Computed values

Compound & Symmetry & System & experiment & Method & Average volume per atom [Å³/atom] \\
\hline
CsCl-type AlIr & - & - & - & AM05 & 13.3 \\
gallium aluminum antimonide (Ga5AlSb6) & C222, orthorhombic & (001) plane strained biaxially by -4.5% & - & DFT (PBE) & 28.5 \\
LiPtGa2 intermetallic & Fm-3m, cubic & - & volume 13.87 Å³/atom (diffraction) & DFT (r2SCAN) & 14.2 \\
ordered In0.2Ga0.4Al0.4N & R3m, rhombohedral & ε_[1-100] = +3%, uniaxial & - & MACE-MPA-0+D3(BJ) (machine-learned potential) & 11.9 \\
Pt2Cu3 intermetallic & I4/mmm, tetragonal & - & - & DFT (PBE) & 13.4 \\
indium gallium phosphide (In2GaP3) & P3m1, trigonal & ε_[0001] = +0.75%, uniaxial & - & PET-OMat-S (machine-learned potential) & 24.7 \\
GeC & P3m1 & - & - & DFT (r2SCAN) & 11.9 \\
yttrium aluminum gallium oxide (Y3Al2GaO9) & P-3m1, trigonal & - & - & MACE-MPA-0 (machine-learned potential) & 10.6 \\
alpha-cristobalite-like CO2 & P41212, tetragonal & - & CO2 (Pa-3): volume 14.82 Å³/atom (150 K, diffraction) & DFT (PBEsol) & 7.6 \\
Fe3Pt2Ni7 intermetallic & Pmmm, orthorhombic & - & - & EAM (force field) & 11.4 \\
SnPb4Se4Te & R3m, rhombohedral & - & - & rev-vdW-DF2 & 29.9 \\
GeHfO3 & Amm2, orthorhombic & at 9 gigapascals & - & PET-OMAD-S (machine-learned potential) & 12.8 \\